{"formula": "Hg3 S8 Zn5", "sg": "Pm", "case": "neutral V_Hg defect (site 1 of 3), pure-element reservoirs, 32-atom supercell", "xc": "AM05", "remark": "doubtful: it includes the strain energy of another functional's geometry", "formation energy [eV]": 3.1}
{"formula": "Ge1 Si4 Sn1", "sg": "P3m1", "case": "As_Sn defect (next to 1 Ge and 3 Si), site fraction 1/6", "xc": "DFT-r2SCAN", "cell length a [Å]": 3.973, "unit-cell parameter c [Å]": 19.72, "mean dopant-site bond length (CN = 4) [Å]": 2.449, "per-atom volume change ΔV/V_0 [%]": -1.314}
{"formula": "(110) Ga1 Ge1 Pt1 surface", "sg": "F-43m", "case": "4.2 Å thick film", "xc": "DFT-HSE06", "E_vac − E_F [eV]": 4.6}
{"formula": "Na2GeS3", "sg": "P21/c", "case": "Te substituting for S (5-fold site), 1 in 12", "xc": "OFR2", "calculated widest gap in the density of states around E_F [eV]": 2.360, "calculated HOMO-LUMO energy gap ΔE_HL [eV]": 2.360}
{"formula": "Ba2 Pd9 Sr1", "sg": "C2/m", "case": "neutral Ba_i defect, 36 atoms per supercell", "xc": "DFT-r2SCAN", "maximum host-atom displacement [Å]": 1.417}
{"formula": "Cl6 In1 K4 Tl1", "sg": "C2/m", "xc": "DFT-r2SCAN", "average volume per atom [Å³/atom]": 32}
{"formula": "Cd4SSe3", "sg": "Pm", "case": "neutral Cd interstitial, 32-atom cell", "xc": "BLYP", "cell spin magnetic moment [Bohr magnetons]": 0.001, "maximum atom-resolved spin moment [Bohr magnetons]": 0.000}
{"formula": "Ag2 Au1 Ca4", "sg": "R-3m", "case": "neutral V_Ag defect, pure-element reservoirs, 28-atom supercell", "xc": "DFT-HSE06", "remark": "doubtful: it includes the strain energy of another functional's geometry", "formation energy [eV]": 0.7}
{"formula": "(010) Hg1 Te2 Zn1 surface", "sg": "Pna21", "case": "8.9 Å thick film", "xc": "HSEsol", "VBM depth below vacuum [eV]": 5.7}
{"formula": "Mg1 O6 Sn4 Zn1", "sg": "Cm", "xc": "DFT (LDA)", "remark": "doubtful: it includes the strain energy of another functional's geometry", "E_f [eV atom⁻¹]": -1.7}
{"formula": "(11-20) F6 Sr1 V1 Zn1 surface", "sg": "P312", "case": "10.8 Å thick film", "xc": "DFT-HSE06", "magnetization M [μ_B/atom]": 0.3}
{"formula": "(110) Ag1 Ga1 Sc2 surface", "sg": "P4/mmm", "case": "7.0 Å thick film", "xc": "DFT-r2SCAN", "density of states within about 0.2 eV of the Fermi energy [states/eV per atom]": 0.980}
{"formula": "NbMn4In", "sg": "F-43m", "case": "Pb substituting for In, 1 in 4", "xc": "DFT-r2SCAN", "remark": "doubtful", "density of states within about 0.4 eV of the Fermi energy [states/eV per atom]": 0.721, "degree of spin polarisation around E_F [%]": -24.53, "cell spin magnetic moment [Bohr magnetons]": 21.68, "maximum atom-resolved spin moment [Bohr magnetons]": 3.653}
{"formula": "zinc-blende BAs", "case": "P_B defect, site fraction 1/27", "xc": "DFT-r2SCAN", "cell length a [Å]": 4.810, "mean dopant-site bond length (CN = 4) [Å]": 2.322, "per-atom volume change ΔV/V_0 [%]": 1.676}
{"formula": "K2 Li2 S4 Ti1", "sg": "P1", "xc": "DFT (LDA)", "remark": "doubtful", "electron effective mass m* [m₀]": 4.77}
{"formula": "(11-20) Na1 S2 Sc1 surface", "sg": "R-3m", "case": "3.7 Å thick film", "xc": "r²SCAN+rVV10", "surface energy [J m-2]": 0.8}
{"formula": "Ir5 Ta1", "sg": "Cmmm", "xc": "WC", "density of states within about 0.2 eV of the Fermi energy [states/eV per atom]": 0.605}
{"formula": "Ca2 Ni2 Zn1", "sg": "Immm", "xc": "DFT-PBEsol", "density of states within about 0.2 eV of the Fermi energy [states/eV per atom]": 0.520, "Hill-averaged shear modulus G_H [GPa]": 31.39, "VRH-averaged elastic modulus E [GPa]": 81.58, "Poisson's ratio ν_H in the Hill approximation": 0.299, "longitudinal wave velocity of the polycrystalline aggregate [km/s]": 4.809, "polycrystalline transverse sound velocity [km/s]": 2.574}
{"formula": "N5S5Cl", "sg": "C2/c", "case": "I substituting for Cl, 1 in 4", "xc": "DD-r²SCANH", "calculated widest gap in the density of states around E_F [eV]": 2.219, "calculated HOMO-LUMO energy gap ΔE_HL [eV]": 2.219}
{"formula": "La3 O6 Sc1", "sg": "R-3", "case": "neutral V_Sc defect (site 1 of 2), pure-element reservoirs, 40-atom supercell", "xc": "DFT-PBEsol", "formation energy [eV]": 13.4}
{"formula": "wolframite-type GaTaO4", "case": "Sc_Ga defect, site fraction 1/4", "xc": "DD-RSH-CAM", "calculated widest gap in the density of states around E_F [eV]": 6.414, "calculated HOMO-LUMO energy gap ΔE_HL [eV]": 6.414, "experiment": "undoped GaTaO4 (P2/c): band gap 4.61 eV (powder, diffuse reflectance)"}
{"formula": "(110) CsCl-type TiRu surface", "case": "6.5 Å thick film", "xc": "DFT-r2SCAN", "average nearest-neighbour interatomic distance [Å]": 2.610, "film thickness measured between the outermost atomic centers [Å]": 4.326, "shortest nearest-neighbor distance [Å]": 2.568}
{"formula": "C2 N3 Nb4 W1", "sg": "P-6m2", "case": "neutral V_W defect, 40 atoms per supercell", "xc": "r²SCAN+SOC", "density of states within about 0.4 eV of the Fermi energy [states/eV per atom]": 0.439}
{"formula": "C5 Ge3 Si6 Sn2", "sg": "Pm", "case": "neutral Ge_Sn defect (next to 3 C and 1 Ge), 32 atoms per supercell", "xc": "DFT-HSE06", "density of states within about 0.4 eV of the Fermi energy [states/eV per atom]": 0.126}
{"formula": "Li1 Na1 O2", "sg": "P63/mmc", "xc": "SCAN+rVV10", "remark": "doubtful: it includes the strain energy of another functional's geometry", "E_f [eV atom⁻¹]": -1.5}
{"formula": "HfFe2Ge", "sg": "Fm-3m", "case": "neutral Hf vacancy, 32-atom cell, from the pure elements", "xc": "rMS-RPBEl", "remark": "doubtful: it includes the strain energy of another functional's geometry", "formation energy [eV]": 5.7}
{"formula": "As3 Ni4 Y2 Zn1", "sg": "P-4m2", "case": "neutral V_As defect (4-fold site), 30 atoms per supercell", "xc": "DFT-r2SCAN", "mean outward NN displacement Δr around the defect [Å]": 0.002, "maximum host-atom displacement [Å]": 0.076}
{"formula": "CrAsO4", "sg": "Pnma", "xc": "DFT-r2SCAN", "maximum atom-resolved spin moment [Bohr magnetons]": 2.542}
{"formula": "Ge3 Si4", "sg": "I-4m2", "case": "neutral V_Ge defect (site 4 of 4), 28-atom host supercell, Ge-rich regime", "xc": "DFT-PBEsol", "formation energy [eV]": 3.0}
{"formula": "H1 N1 Sr1", "sg": "I4mm", "xc": "r²SCAN+SOC", "electron effective mass m* [m₀]": 0.32}
{"formula": "RuNiGaAl", "sg": "Pmmm", "case": "Sn substituting for Al, 1 in 8", "xc": "DFT-HSE06", "substitution energy E_sub [eV]": 2.2}
{"formula": "La2 O2 Pb1 Sn1", "sg": "P4mm", "xc": "SevenNet-0 (machine-learned potential)", "average volume per atom [Å³/atom]": 24}